Calculated properties

In experiments on unstrained K2OsBr6 (Fm-3m), the volume is 30.35 Å³/atom (diffraction).
Task: estimate the PBEsol result for K2OsBr6 (Fm-3m) (-1% uniaxial strain along [111]).
Answer: cell volume per atom 29.3 Å^3/atom

Task: estimate the PBEsol result for Mg4Sn4Te3SSe4 (P1).
Answer: cell volume per atom 25.2 Å^3/atom

In the lab, CsNbO3 (P21/c) shows a volume of 18.67 Å³/atom (diffraction).
Q: What does PBEsol give for cesium niobate (R3m)?
A: The cell volume per atom is 14.7 Å^3/atom.

Task: estimate the HSE06 result for Au3NbS2Se2 (Cmm2).
Answer: cell volume per atom 27.1 Å^3/atom